DFT results

formula & symmetry & method & computed bandgap [eV] & observed \\
\hline
Ag₂BiO₃ & Pnn2 & HSE06 & 1.6 & band gap = 1.25 eV (orthorhombic Pnn2, ceramic, spectroscopic ellipsometry) \\
Zr2AlSi2 & Immm & r2SCAN & 0.0 & - \\
Ge₃P₄ & P-43m & HSE06 & 0.7 & - \\
Sr₈Pt₇ZrTe₈O₄₈ & P312 & r2SCANh & 3.7 & - \\
MgHgS₂ & P-4m2 & HSE06 & 2.1 & - \\
Cu2CdSnTe3S & Cm & HSE06 & 0.7 & - \\
Zn₂SiTe₄ & I-42m & HSE06 & 2.2 & - \\
LaPdO3 & Pnma & r2SCAN & 0.0 & - \\